Simulation summary

L21 TaNi2Al, +1% (001) biaxial strain, out-of-plane dimension fixed
functional: v2-sregTM
average DOS within approximately ±0.2 eV of the Fermi level: 0.584 states/eV per atom
average vF: 3.594 10⁵ m/s

Ca-Mg-Au compound CaMgAu2 [P4/mmm]
functional: DFT-r2SCAN
remark: without LO-TO splitting
highest Γ-point phonon frequency: 242 cm^-1

AgGaSn2 [P4/mmm]
functional: PET-OMat-S (machine-learned potential)
lowest ω_opt(Γ) (< 0 if imaginary): 35.96 cm^-1

scandium niobium vanadium phosphide ScNbV2P2 [I4mm]
functional: DFT-r2SCAN
volumetric mass density: 5.704 g/cc
mean nearest-neighbour distance: 2.538 Å
lattice parameter a: 3.600 Å
c lattice constant: 13.55 Å
mean bond length between the Nb site and its 13 nearest neighbours: 2.918 Å

Mg-Lu-Y compound MgLuY [I4mm]
functional: DFT-r2SCAN
V/N: 28.4 Å³/atom

VNO [P21/c]
functional: mBJ
hole effective mass (harmonic mean over directions): 0.946 m_0

gold gallium sulfide AuGaS2 [R-3m]
functional: DFT-PBEsol
ΔEf: -0.41 eV per atom

Ti-Sn compound Ti2Sn [P63/mmc]
functional: DFT (LDA)
remark: without LO-TO splitting
highest Γ-point phonon frequency: 293 cm^-1

GaAl2B2N5 [Cm]
functional: DFT-HSE06
theoretical band gap: 4.28 eV

Ba-Mg-Al compound BaMgAl [I4/mmm], -2% uniaxial deformation along [110]
functional: HSEsol
theoretical band gap: 0.00 eV

As2OSeS [P1], biaxial ε∥ = -0.8%, (010) plane
functional: rVV10
lowest ω_opt(Γ) (< 0 if imaginary): 45.17 cm^-1

magnesium lithium tin telluride MgLi2SnTe4 [I-4]
functional: HISS+SOC
V/N: 32.7 Å³/atom

B5P2AsSb2 [C2]
functional: DFT-r2SCAN
remark: doubtful
effective mass of electrons: 0.29 m_0

As2Se3 [C2/m], -0.5% uniaxial strain along [010]
functional: PBEsol+D3(BJ)
V/N: 21.7 Å³/atom
experiment: unstrained As2Se3 (C2/m): volume 23.13 Å³/atom (diffraction)

Rb4KAgTe2H2 [I4/mmm]
functional: BLYP
V/N: 35.0 Å³/atom

Cu3AsS4 [I-42m], uniaxial [100] strain of +3%, laterally clamped
functional: MACE-MPA-0 (machine-learned potential)
strain energy per atom: 4.149 meV/atom
uniaxial stress (tension positive): 2.353 GPa

Ba-Au-Sn compound BaAuSn [P63/mmc], biaxial ε∥ = +0.75%, (11-20) plane
functional: PET-MAD-S 1.6 (machine-learned potential)
V/N: 32.0 Å³/atom

lanthanum fluoride sulfide [P63/mmc]
functional: DFT-HSE06
theoretical band gap: 2.93 eV
experiment: LaSF (tetragonal, PbFCl type, P4/nmm): optical gap 3.0 eV (diffuse reflectance)

Li4SnSiS6 [Cm]
functional: r2SCAN+SOC
ΔEf: -1.14 eV per atom

La-Ni-Zn compound LaNi3Zn2 [Cmmm]
functional: DFT-r2SCAN
V/N: 15.2 Å³/atom

Pt3Si [Pm-3m]
functional: DFT (LDA)
average DOS within approximately ±0.2 eV of the Fermi level: 0.359 states/eV per atom
average vF: 3.384 10⁵ m/s

NbNi3 [Fmmm]
functional: DFT-r2SCAN
bulk modulus: 229 GPa

LiAgGa2Se3Te [P1]
functional: DFT-PBEsol
S-wave velocity of the polycrystalline material: 1.838 km s⁻¹
elastic Debye temperature θD: 209.8 K

BaSrCu2S2F2 [P4mm], sheared by +2.4% between the [110] and [001] axes
functional: DFT (LDA)
theoretical band gap: 1.47 eV